Benchmark for LiCd2(SeO3)2(OH) (P21/c)

### Volume
| source | value | notes |
|---|---|---|
| lab | 13.23 Å³/atom | diffraction |
| r2SCAN | 13.22 Å³/atom | calculated |